Simulation summary

DFT-r2SCAN run on Br5 Ca4 Sb1 (space group C2/m) finished: volume per atom = 33.6 Å^3/atom
DFT-r2SCAN run on Hf2TaCo9 (space group R-3m) finished: volume per atom = 12.2 Å^3/atom
DFT-HSE06 run on pyrite-type GeN2 (space group Pa-3), uniaxial [111] strain of -2% finished: volume per atom = 8.3 Å^3/atom
DFT-r2SCAN run on Al3 Ga1 In3 P7 (space group R3m), +1% (0001) biaxial strain finished: volume per atom = 22.9 Å^3/atom
vdW-DF-C09 run on ordered Hf0.5Zr0.5S1.5Te0.5 (space group P3m1) finished: volume per atom = 23.6 Å^3/atom
PET-OMAD-S (machine-learned potential) run on As2 Be1 Ge1 Na2 (space group P3m1) finished: volume per atom = 21.1 Å^3/atom
DFT (LDA) run on SnBiAs2 (space group R3m) finished: volume per atom = 25.2 Å^3/atom
DFT-r2SCAN run on Ta2MnNi (space group P4/mmm) finished: volume per atom = 14.2 Å^3/atom
DFT-r2SCAN run on B6 Cr1 Nb1 Ta4 (space group P2/m) finished: volume per atom = 11.6 Å^3/atom
PET-OMat-S (machine-learned potential) run on Hf2 W7 (space group P-3m1) finished: volume per atom = 17.0 Å^3/atom
DFT-HSE06 run on Cs2Rb2KCuAs2 (space group R-3m) finished: volume per atom = 36.6 Å^3/atom
DFT-PBEsol run on Ta4 V1 W1 (space group C2/m) finished: volume per atom = 16.6 Å^3/atom
DFT-HSE06 run on Li1 Se2 V1 (space group R3m), -0.75% (0001) biaxial strain finished: volume per atom = 16.4 Å^3/atom
DFT-PBEsol run on Mg1 Na2 Se4 Sn1 (space group I-4) finished: volume per atom = 28.6 Å^3/atom
r2SCAN+D3(BJ) run on carbon dioxide (CO2) (space group R-3c), P = 3 GPa finished: volume per atom = 11.7 Å^3/atom; vs measured: CO2 (Pa-3) at ambient pressure: volume 14.82 Å³/atom (150 K, diffraction)
PET-OMat-S (machine-learned potential) run on C3 N6 Y2 (space group C2/m) finished: volume per atom = 13.0 Å^3/atom
vdW-DF3-opt2 run on Cr1 Rh1 (space group Pmma) finished: volume per atom = 12.6 Å^3/atom
optPBE-vdW run on Nb1 Ru4 V1 Zn2 (space group P4/mmm), uniaxial [110] strain of +1% finished: volume per atom = 14.4 Å^3/atom
r2SCAN+rVV10 run on Hf1 Se1 Te3 V1 (space group Pm) finished: volume per atom = 26.9 Å^3/atom
vdW-DF3-opt2 run on Ge1 La1 N1 Pd1 (space group P4/nmm) finished: volume per atom = 17.4 Å^3/atom
rigid-ion Morse (force field) run on ordered Sc2Si0.5Ge0.5O5 (space group I-4m2) finished: volume per atom = 12.8 Å^3/atom
DFT-PBEsol run on Pt3 Ti2 (space group Cmcm), uniaxial [001] strain of +1.6% finished: volume per atom = 15.4 Å^3/atom
DFT-r2SCAN run on B1 In4 N1 P4 (space group R3m), uniaxial [0001] strain of -1.2% finished: volume per atom = 20.6 Å^3/atom
DFT-r2SCAN run on TiTa2Mo (space group P42/mmc) finished: volume per atom = 17.1 Å^3/atom
PET-OMat-S+D3(BJ) (machine-learned potential) run on C2H8FN4O4P (space group Cc), uniaxial [001] strain of -1.6% finished: volume per atom = 9.3 Å^3/atom; vs measured: unstrained C2H8FN4O4P (Cc): volume 9.40 Å³/atom (120 K, diffraction)
HSE12s run on Fe2 Ir1 Mn3 Si6 (space group C2/m) finished: volume per atom = 10.6 Å^3/atom
DFT-r2SCAN run on Ir1 La8 Ru1 Zn6 (space group Cmmm), P = 3 GPa finished: volume per atom = 24.2 Å^3/atom
mBEEF run on As1 Li1 Ni1 (space group F-43m) finished: volume per atom = 13.6 Å^3/atom
DFT-r2SCAN run on Bi1 P3 Y4 (space group Pm-3m), P = 2 GPa finished: volume per atom = 24.5 Å^3/atom
DFT-PBEsol run on Cd2 Hg4 Se3 Te3 (space group P3m1) finished: volume per atom = 31.5 Å^3/atom
DFT-r2SCAN run on β-zinc diphosphate (space group C2/m) finished: volume per atom = 10.7 Å^3/atom; vs measured: Zn2P2O7 (C2/c): volume 11.02 Å³/atom (350 K, diffraction)
PET-MAD-S 1.6 (machine-learned potential) run on C1 Cd1 F1 K1 O3 (space group P-6m2) finished: volume per atom = 13.9 Å^3/atom; vs measured: volume 14.44 Å³/atom (293 K, diffraction)